First-principles data

According to r²SCAN, Zn2MoO5 (space group C2) has a V/N of 12.1 Å³/atom. Experimentally, RbFeF4 (Pbcm) has a volume of 15.30 Å³/atom (diffraction). At the r2SCAN+U level, RbFeF4 (space group Pmmn) shows a V/N of 15.3 Å³/atom. At the r²SCAN level, Cr5Ge (space group P42/mmc) shows a V/N of 11.9 Å³/atom. According to r²SCAN, Co3ZnGa3 (space group Pmm2) has a V/N of 12.8 Å³/atom.